DFT results

cubic GeTe; MACE-MPA-0 (machine-learned potential); ω_max(Γ) of the simulation cell: 86.77 cm-1
monoclinic BiSb5Te9 (Cm), nanosheet, 1 layer thick; PBE+D3(BJ); theoretical bandgap energy: 0.78 eV
rhombohedral SrCaBrCl3 (R3m); SCAN (remark: doubtful: it includes the strain energy of another functional's geometry); enthalpy of mixing ΔH_mix from the R-3m end members SrCaCl4 and SrCaBr4: 14.07 meV/atom
alpha-cristobalite SiO2, neutral interstitial H atom (H_i), supercell size: 24 atoms; optB88-vdW; theoretical largest energy gap near the Fermi level: 2.917 eV; theoretical E_LUMO − E_HOMO: 2.917 eV; vs experiment: undoped SiO2 (phase not stated): band gap = 9.0 eV (300 K)
trigonal CSi3 (P3m1), neutral Si-site vacancy (VSi) (next to 3 C), 36-atom supercell, C-rich conditions; PET-OMat-S (machine-learned potential); defect formation energy: 2.42 eV
hexagonal AlInO3 (P6_3/mmc); MACE-MPA-0 (machine-learned potential); mean atomic volume: 11.2 Å³/atom
(001)-oriented tetragonal MgZnO2 surface (I4_1/amd), 10.6-Å-thick slab; PBEsol; specific surface energy: 0.86 J/m2
trigonal Mo4STe7 (P3m1), neutral Te self-interstitial (Te_i), vs. pure elements, 36 atoms/cell; optB88-vdW (remark: doubtful: it includes the strain energy of another functional's geometry); defect formation energy: 2.63 eV
orthorhombic Ti3Co2PdGe3 (Amm2); PBEsol; mean atomic volume: 13.9 Å³/atom
CaIn (I4/mmm), neutral C interstitial, 32-atom cell; vdW-DF-cx; average DOS within approximately ±0.4 eV of the Fermi level: 0.463 states/eV per atom
monoclinic Co2PtNi3Si6 (Pm); BLYP; average DOS within approximately ±0.4 eV of the Fermi level: 0.277 states/eV per atom
cubic Ge3N4 (I-43d), neutral N-site vacancy (VN), 28-atom supercell, N-rich conditions; PBE+D3 (remark: doubtful: it includes the strain energy of another functional's geometry); defect formation energy: 2.53 eV
(001)-oriented monoclinic Al4GeO8 surface (C2/m), 22.8-Å-thick slab; PBE; VBM depth below vacuum: 6.58 eV
Ga2AlAs2Sb (Cm), (010) surface, 6.3 Å film; LDA; EA: 4.87 eV
cubic NiCu (Pm-3m); MACE-MPA-0 (machine-learned potential); mean atomic volume: 11.5 Å³/atom
trigonal Mn3Co3SO5 (P31m); PBEsol (remark: not the ground state; doubtful); ΔEf: -0.77 eV atom⁻¹
monoclinic SnGeSiN4 (Pm); PET-OMat-S+D3(BJ) (machine-learned potential); ΔEf: -0.32 eV atom⁻¹
monoclinic In2Ga2SSe3 (Cm), nanosheet, 1 layer thick; r²SCAN (remark: doubtful: it includes the strain energy of another functional's geometry); ΔEf: -0.67 eV atom⁻¹
(001)-oriented monoclinic MnWO4 surface (P2/c), 5.0-Å-thick slab; PW91; EA: 4.15 eV
rhombohedral Sb2S3 (R-3m), nanosheet, 2L; HSEsol; theoretical bandgap energy: 0.80 eV; vs experiment: bulk Sb2S3 (orthorhombic): band gap = 1.7 eV (0 K, approximate)
monoclinic MgZn3O4 (Cm), N-for-O substitution (NO) (site 1 of 4), -2.4% (11-20) epitaxial strain, dopant fraction 1/16; PBEsol; theoretical largest energy gap near the Fermi level: 0.811 eV; theoretical E_LUMO − E_HOMO: 0.103 eV; vs experiment: Mg0.25Zn0.75O (alloy, wurtzite, P63mc): band gap = 3.8 eV (film, 300 K, optical absorption)
(100)-oriented monoclinic CsVAs2Te7 surface (C2), 15.9-Å-thick slab; PBE; average distance from each atom to its closest neighbor: 2.729 Å; extent of the slab's atomic coordinates along the surface normal: 14.14 Å; minimum nearest-neighbour distance: 2.517 Å
rhombohedral PbCdTe2 (R3m), nanosheet, 2L; PBE+D3(BJ) (remark: doubtful); EA: 4.22 eV
CsRbSnI2Br4 (I-4m2); PBEsol; mean atomic volume: 37.2 Å³/atom
HfSSe (Cm); LDA (remark: doubtful: it includes the strain energy of another functional's geometry); ΔEf: -1.57 eV atom⁻¹
tetragonal Ru2GaAl (P4/mmm), neutral Ru antisite on the Al site (RuAl), vs. pure elements, 32 atoms/cell; PBEsol; defect formation energy: 2.35 eV
VPO5 (C2/m), Sn substituting for P, 1 in 4; PBEsol; lattice parameter along the a axis: 9.589 Å; unit cell dimension b: 6.292 Å; unit-cell parameter c: 6.330 Å; average bond length at the dopant site (4 nearest neighbors): 1.960 Å; relative change in volume per atom: 9.892 %
trigonal Sc2Ga3AlN6 (P3m1), Ca-for-Sc substitution (CaSc) (site 1 of 2), 25% Ca substitution; PBEsol (remark: doubtful: the cells may differ in a second way, such as a distortion that only some of them made, so their differences needn't come from the stated change); average bond length at the dopant site (6 nearest neighbors): 2.405 Å; relative change in volume per atom: 7.657 %
(110)-oriented tetragonal Ti2HfCN2 surface (I4/mmm), 4.4-Å-thick slab; revPBE; electron work function: 2.44 eV
orthorhombic Ge2SSe (Pmc2_1), nanosheet, 4L; LDA (remark: doubtful); VBM depth below vacuum: 4.55 eV; vs experiment: Ge2SSe (alloy, Pnma): ionisation energy = 5.6 eV (XPS)
WMoSSe3 (P3m1), Br substituting for S, 1 in 4; vdW-DF-cx; theoretical largest energy gap near the Fermi level: 0.701 eV; theoretical E_LUMO − E_HOMO: 0.000 eV
(010)-oriented monoclinic Nb2AsP surface (Pc), 4.8-Å-thick slab; HSEsol; electron work function: 4.76 eV